Q: What does HSE06@PBE give for a (1 0 0)-oriented surface of HgMg2SeTe2 in Imm2 (d_slab = 4.5 Å)?
A: The electron affinity is 3.38 eV.

Task: estimate the vdW-DF-cx result for Y2ScAlO6 in R-3.
Answer: calculated widest gap near the Fermi level 4.367 eV and calculated gap between filled and empty levels 4.367 eV

Experiment gives ZnSnP2 (chalcopyrite, I-42d) an electron affinity of 4.25 eV.
Q: What does HSE06@PBE give for a (1 1 0)-oriented surface of chalcopyrite ZnSnP2 in I-42d (d_slab = 6.0 Å)?
A: The electron affinity is 4.94 eV.

Task: estimate the PBE+D3 result for ordered Ge1.5Si1.5C in P3m1.
Answer: density of states within about 0.4 eV of the Fermi level 0.123 states/eV per atom

Q: What does PBE give for a (0 1 0)-oriented surface of ZrGe2 in Cmcm (d_slab = 7.4 Å) (remark: doubtful: it includes the strain energy of another functional's geometry)?
A: The surface energy is 1.20 J/m2.

Task: estimate the LDA result for a neutral Ga vacancy (next to 4 Sb) in Ga3AsSb2 in P3m1 (24 atoms per supercell) (remark: doubtful).
Answer: density of states within about 0.4 eV of the Fermi level 0.298 states/eV per atom

Q: What does PBEsol+U give for N substituting for O (next to 1 Si and 1 Ti) in TiSiO4 in P321 (4.17% N substitution)?
A: The net spin moment of the cell is 1 μB and the largest spin moment on one atom is 0.810 μB.

Task: estimate the PBE result for a (11-20)-oriented surface of AlBAsSb in R3m (d_slab = 3.9 Å).
Answer: electron affinity 4.06 eV

Task: estimate the PBEsol result for a (11-20)-oriented surface of Ge2SiC in P3m1 (d_slab = 3.5 Å).
Answer: density of states within about 0.2 eV of the Fermi level 0.121 states/eV per atom

Task: estimate the r²SCAN result for a neutral monovacancy in hcp Re (relative to the pure elements, supercell of 48 atoms).
Answer: defect formation energy 3.47 eV

Q: What does PBE+D3(BJ) give for the (010) surface of AuCuIn2O4 in C2/m (5.0 Å film)?
A: The electron affinity is 4.39 eV.

Task: estimate the PBEsol result for EuAu5 in P6/mmm.
Answer: energy of formation -0.44 eV/atom

Task: estimate the PET-OMat-S (machine-learned potential) result for As substituting for P (3-fold site) in Au2P3 in C2/m (1 in every 18 substituted).
Answer: substitution energy 0.16 eV

Q: What does SevenNet-0+D3(BJ) (machine-learned potential) give for a neutral N vacancy (next to 4 Al) in GaAlNP in P3m1 (under -1% of biaxial strain in the (0001) plane (on the ordered crystal's own axes), 32-atom cell, from the pure elements)?
A: The defect formation energy is 4.54 eV.

Task: estimate the PBEsol result for the (10-10) surface of BiPd in P63/mmc (11.1 Å film).
Answer: work function 4.26 eV

Task: estimate the HSE06@PBE result for a (1 1 1)-oriented surface of fluorite-type SrF2 (d_slab = 16.9 Å).
Answer: calculated band gap 8.37 eV

Task: estimate the PBEsol result for the (110) surface of CoFe in Pm-3m (6.0 Å film).
Answer: net moment 2.22 μB/atom

Task: estimate the PBEsol result for Mo substituting for Nb in TiNbCo4 in F-43m (1 in every 4 substituted).
Answer: lattice constant a 6.577 Å, mean distance from the doped site to its 16 nearest neighbours 2.737 Å and change in volume per atom -0.656 %

Q: What does PBE+D3(BJ) give for a sheet of In2SbBi in P4mm (2 layers)?
A: The work function is 4.69 eV.

Task: estimate the optB86b-vdW result for a (11-20)-oriented surface of CaGeSi in R3m (d_slab = 11.8 Å).
Answer: work function 3.28 eV

Q: What does r²SCAN give for the (010) surface of Sc4InN5 in Immm (9.0 Å film)?
A: The ionization energy is 4.00 eV.

In experiments on MgO (Fm-3m), the volume is 9.33 Å³/atom (diffraction).
Task: estimate the PBE result for MgO in Fm-3m.
Answer: volume 9.6 Å³/atom

Task: estimate the PBEsol result for a neutral O self-interstitial in Hf2ZrTiO8 in Pm (24 atoms per supercell).
Answer: calculated widest gap near the Fermi level 2.613 eV and calculated gap between filled and empty levels 2.613 eV

Task: estimate the PBEsol result for MgAuF3 in Pm-3m.
Answer: calculated band gap 0.00 eV